Simulation summary

Crystal & Symmetry & System & Functional & Remark & Result & lab value \\
\hline
Hf3ZrMo2Ge4 & Amm2 & - & DFT-r2SCAN & - & calculated density 10.56 g/cm3; ⟨d_NN⟩ 2.604 Å; a-axis lattice constant 3.788 Å; unit-cell parameter b 9.589 Å; cell parameter along the c axis 9.601 Å; average distance between Hf and its 6 nearest neighbours 2.764 Å & - \\
SnPbSe₂ & Pmc2₁ & - & r²SCAN-L & doubtful: it includes the strain energy of another functional's geometry & energy of mixing ΔE_mix (reference states: SnSe and PbSe, both in space group Pnma) 10.64 meV per atom & - \\
SrCa4Au2 & P21/m & (100) surface, 7.6 Å film & DFT (LDA) & - & workfunction 3.18 eV & - \\
Nb₃Zr₃GeSi₂ & P6̄2m & - & PET-MAD-S 1.6 (machine-learned potential) & - & formation energy from the elements -0.52 eV/atom & - \\
ilmenite NiTiO₃(112̄0) & - & film 10.0 angstroms in thickness & r²SCAN+rVV10 & not the ground state & VBM depth below vacuum 6.63 eV & - \\
rock-salt HfN & Fm3̄m & cadmium incorporated on the hafnium sublattice, 12.5% Cd substitution & DFT-HSE06 & - & near-Fermi-level density of states (DOS, window half-width ≈ 0.4 eV) 0.236 states/eV per atom & - \\
Cs2MnCl6 & Fm-3m & (110) surface, 10.7 Å film & DFT-HSE06 & - & specific surface energy 0.10 J/m2 & - \\
Hf5Mn4Ru & P4/mmm & (110) surface, 4.4 Å film & DFT-PBEsol & - & computed bandgap energy 0.00 eV & - \\
GaAl4As2Sb3 & I-4m2 & (100) surface, 6.3 Å film & DFT (LDA) & doubtful & workfunction 5.07 eV & - \\
SrCu2B2O6 & I4/mcm & Sc substituting for Sr, 1 in 4 & PET-OMat-S (machine-learned potential) & not the ground state & substitution energy -0.04 eV & - \\
zinc-blende GaAs & - & ruthenium incorporated on the gallium sublattice, substitution level 1/16 & AK13 & - & total spin magnetic moment of the cell 1 μB; largest on-site spin moment 0.656 μB & - \\
Ge₅Si₂C & Pm & arsenic incorporated on the germanium sublattice (site 3 of 5), substitution level 1/20 & DFT-PBEsol & doubtful: a missing or small moment may come from starting with too little spin, or none & near-Fermi-level density of states (DOS, window half-width ≈ 0.4 eV) 0.181 states/eV per atom & - \\
CaPb₂Te₃(010) & Immm & film 12.8 angstroms in thickness & DFT-PBEsol & - & E_vac − E_CBM 3.23 eV & - \\
L12 Fe₃Ni(111) & Pm3̄m & film 8.0 angstroms in thickness & DFT-r2SCAN & doubtful: it includes the strain energy of another functional's geometry & specific surface energy 2.11 J/m2 & - \\
LaRhIn₂(001) & Cmcm & film 4.0 angstroms in thickness & DFT-HSE06 & doubtful: it includes the strain energy of another functional's geometry & specific surface energy 1.26 J/m2 & - \\
Fe3Al & P4/mmm & - & PBEsol+DMFT & - & largest lasting magnetic moment of any d shell in the paramagnetic regime 2.170 μB; largest instantaneous d-shell moment m_inst 2.529 μB & - \\
NiMoO4 & Cmcm & (110) surface, 14.1 Å film & DFT-r2SCAN & - & E_vac − E_CBM 4.13 eV & - \\
Be₂Cd₂Zn₃S₇ & Cm & copper incorporated on the cadmium sublattice (site 2 of 2), substitution level 1/6 & DFT-r2SCAN & - & substitution energy 1.47 eV & - \\
TiNbO₄ & Cm & neutral vacancy on the niobium sublattice (site 2 of 3), 36-atom supercell, referenced to the pure elements & DFT-PBEsol & - & energy of formation 2.44 eV & - \\
ScZr5Zn4 & P4/mmm & (110) surface, 6.9 Å film & DFT-PBEsol & - & workfunction 3.92 eV & - \\
AcRhH₆ & R3̄m & nickel incorporated on the rhodium sublattice, substitution level 1/4 & r²SCAN+rVV10 & - & substitution energy 1.56 eV & - \\
La3AuGa3Ge2 & P31m & Cd substituting for Au, 1 in 6 & DFT-r2SCAN & - & substitution energy 0.92 eV & - \\
Cd₅ZnS₅Te & P3m1 & neutral vacancy on the cadmium sublattice (site 5 of 5), supercell size: 36 atoms & DFT (LDA) & - & largest on-site spin moment 0.000 μB & - \\
Sn₂Pt₂S₅Se₃ & P3m1 & gallium incorporated on the platinum sublattice (next to 6 S), substitution level 1/6 & r²SCAN+D3(BJ) & - & a-axis lattice constant 3.667 Å; mean dopant–neighbour distance over the 6 closest atoms 2.497 Å; ΔV/V (per-atom volumes) -0.535 % & - \\
GaAl₂AsSb₂(100) & I4̄m2 & film 8.5 angstroms in thickness & PBEsol+D3(BJ) & doubtful: it includes the strain energy of another functional's geometry & specific surface energy 0.88 J/m2 & - \\
VGaO₂(112̄0) & R3̄m & film 5.5 angstroms in thickness & r²SCAN+rVV10 & - & specific surface energy 1.31 J/m2 & - \\
Sr4MnSnO8 & P4/mmm & Se substituting for O (next to 1 Sn), 1 in 16 & DFT-HSE06 & not the ground state & total spin magnetic moment of the cell 6 μB; largest on-site spin moment 2.719 μB & - \\
Pd3In2S2 & R-3m & Se substituting for S, 1 in 8 & DFT-HSE06 & - & substitution energy 0.06 eV & - \\
Sr₉In₃O₂ & P3̄m1 & calcium incorporated on the strontium sublattice (12-fold site), substitution level 1/18 & DFT-PBEsol & - & near-Fermi-level density of states (DOS, window half-width ≈ 0.4 eV) 0.778 states/eV per atom & - \\
Fe8Ni2InGa3 & Pm & - & DFT-PBEsol & - & calculated density 8.815 g/cm3; ⟨d_NN⟩ 2.410 Å; a-axis lattice constant 6.364 Å; unit-cell parameter b 4.021 Å; cell parameter along the c axis 7.012 Å; interaxial angle β in the conventional cell 111.2 ° & - \\
SnO2 & P6222 & - & MACE-MPA-0 (machine-learned potential) & - & mean atomic volume 23.0 Å3/atom & SnO2 (P42/mnm): volume = 11.92 Å³/atom (diffraction) \\
Ti₃NiS₆ & R3̄ & - & PET-OMat-S (machine-learned potential) & - & formation energy from the elements -1.19 eV/atom & - \\